Calculations on ordered Mg0.25Zn0.75Se [I-42m, tetragonal] with r²SCANh, of the electrons alone, at long wavelengths yield a birefringence of 0.001 and a refractive index of 2.342. With r²SCAN+rVV10, from the Fermi surface, we obtain for LaY3Mn4Si4 [P4mm, tetragonal] a mean plasma frequency of 0.94 eV. Calculations on indium tellurate (In2TeO6) [P321, trigonal] with r²SCAN+rVV10 yield a volume of 12.2 Å³/atom. With r²SCAN+rVV10, we obtain for Cu2HgGeTe2Se2 [C2, monoclinic] a free path beyond which half of the heat is carried at 300 K by the Boltzmann equation in r2SCAN of 56.7 nm and a share of the heat-carrying phonons' scattering that is by four-phonon collisions at 300 K by the Boltzmann equation in r2SCAN of 22.8 %. Calculations on NdTaO4 [P21/c] with HSE06 (remark: 4f levels left out) yield a calculated least direct gap of 5.38 eV and a calculated band gap with spin-orbit coupling of 5.19 eV. Calculations on a (11-23) slab of NiAs-type titanium monoantimonide [P63/mmc, hexagonal] with r2SCAN yield a surface energy of 1.17 J/m2. With r²SCAN+rVV10, we obtain for Y2In [P63/mmc] a net magnetic moment of 0.30 μB/atom. With r2SCAN, we obtain for BaPd3Ge [Imma, orthorhombic] a formation energy of -0.65 eV/atom. With r²SCAN+rVV10, we obtain for Cs2PtF6 [P-3m1] a volume of 17.9 Å³/atom. Calculations on CeSiBO5 [P31] with Boltzmann equation in r²SCAN (remark: without scattering by spins) yield a ratio of the best direction's lattice thermal conductivity to the worst's at 300 K by the Boltzmann equation in r2SCAN of 1.73, a lattice thermal conductivity in r2SCAN at 300 K in the worst direction of 3.54 W/(m K) and a mean lattice thermal conductivity at 300 K by the Boltzmann equation in r2SCAN of 4.40 W/(m K). With r2SCAN, we obtain for Rb2Mn3Te4 [Ibam, orthorhombic] (remark: without scattering by spins) a lattice thermal conductivity along a at 300 K by the Boltzmann equation in r2SCAN of 0.88 W/(m K), a lattice thermal conductivity along b at 300 K by the Boltzmann equation in r2SCAN of 0.83 W/(m K), a lattice thermal conductivity along c at 300 K by the Boltzmann equation in r2SCAN of 0.51 W/(m K), a mean lattice thermal conductivity with one isotope of each element at 300 K by the Boltzmann equation in r2SCAN of 0.74 W/(m K) and a lattice thermal conductivity in its best direction at 300 K by the Boltzmann equation in r2SCAN of 0.88 W/(m K). Calculations on ZnAlBS4 [I-4, tetragonal] with derived from AMSET without the carriers' screening of phonons (r²SCAN's bands fitted to HSE06's, with spin-orbit coupling), and from the phonons' Boltzmann equation (r²SCAN) yield a peak figure of merit with holes at 600 K for the lattice scaled from 300 K of 0.079. With r²SCAN+rVV10, we obtain for Na2Sr6Ir [Fm-3m, cubic] a density of 3.03 g/cm³, an energy above competing phases of 10 meV/atom, a cohesive energy of 2.48 eV/atom and a states at Fermi level of 0.54 per eV per atom. With r²SCAN+rVV10, harmonic, we obtain for HfPtSn [F-43m, cubic] (element: Pt) a lowest optical phonon at Γ (negative if imaginary) by r2SCAN of 157 cm⁻¹, a highest phonon at Γ without the LO shift by r2SCAN of 175 cm⁻¹, a lowest phonon among the waves that double the cell (negative if imaginary) by r2SCAN of 79 cm⁻¹, a most imaginary phonon (negative, or 0 if there is none) by r2SCAN of 0 cm⁻¹, a top of the phonon spectrum by r2SCAN of 197 cm⁻¹ and a mean phonon frequency by r2SCAN of 139 cm⁻¹. Calculations on the (221) surface of L12 Fe3Ni [Pm-3m] with r2SCAN yield a surface energy of 2.40 J/m2. Calculations on ordered Mg0.25Zn0.75O [Cm, monoclinic] with HSE06 yield a calculated band gap of 3.08 eV. Experiment gives Mg0.25Zn0.75O (alloy, P63mc) a band gap of 3.83 eV (film, optical absorption).